1. B2 TiOs: rev-vdW-DF2 enthalpy of formation -0.7 eV per atom
2. BaHgS₂ (Pmc2₁, No. 26): HSE06+D3 enthalpy of formation -1.4 eV per atom
3. ThO2 (Fm-3m): r²SCAN+rVV10, corrected for spin-orbit coupling enthalpy of formation -4.2 eV per atom [lab value: formation enthalpy = -1226.4 kJ/mol (fluorite, 298 K, combustion calorimetry)]
4. ZnMoO₄ (P1̄, No. 2): HSEsol enthalpy of formation -1.9 eV per atom [lab value: formation enthalpy = -1139.7 kJ/mol]
5. antifluorite Na₂O: BLYP enthalpy of formation -1.4 eV per atom [lab value: formation enthalpy = -99.4 kcal/mol (anti-fluorite, 298 K)]
6. TlGaTe₂ (I4/mcm, No. 140): r²SCAN+rVV10, corrected for spin-orbit coupling enthalpy of formation -0.4 eV per atom
7. FeBr₂ (P3̄m1, No. 164): rVV10 enthalpy of formation -0.4 eV per atom [lab value: formation enthalpy = -248.95 kJ/mol (298.15 K)]
8. rock-salt HfN: BEEF-vdW enthalpy of formation -1.6 eV per atom [lab value: formation enthalpy = -88.2 kcal/mol (B1, 298 K)]
9. Rb5Li6B11O22 (C2): LDA enthalpy of formation -2.6 eV per atom
10. Li₂In₂GeSe₆ (Cc, No. 9): BEEF-vdW enthalpy of formation -0.7 eV per atom
11. Ni3Sn4 (C2/m): HSE06, corrected for spin-orbit coupling enthalpy of formation -0.3 eV per atom [lab value: formation enthalpy = -168 kJ/mol]
12. green phase BaEr₂CuO₅: r²SCAN+D3 enthalpy of formation -3.1 eV per atom
13. KEuSiS₄ (P2₁, No. 4): vdW-DF-cx enthalpy of formation -1.4 eV per atom
14. Pb₅S₂I₆ (C2/m, No. 12): HSE06 enthalpy of formation -0.7 eV per atom
15. CrSi (P213): BEEF-vdW, with its ensemble's spread enthalpy of formation -0.3 eV per atom [lab value: formation enthalpy = -15 kcal/mol (298 K)]
16. cubic CsSnCl₃: PBEsol enthalpy of formation -1.5 eV per atom